DFT results

Compound, Symmetry, Case, Method, Result, measured
φ-AgIn2, I4/mcm, at 2 GPa, PET-OMAD-S (machine-learned potential), volume per atom 21.1 Å^3/atom, AgIn2 (I4/mcm) at ambient pressure: volume = 22.17 Å³/atom (diffraction)
TiSi2C3, P3m1, -0.75% (0001) biaxial strain, PET-OMat-S (machine-learned potential), elastic strain energy 1.785 meV atom⁻¹; mean in-plane stress (negative in compression) -3.384 GPa, -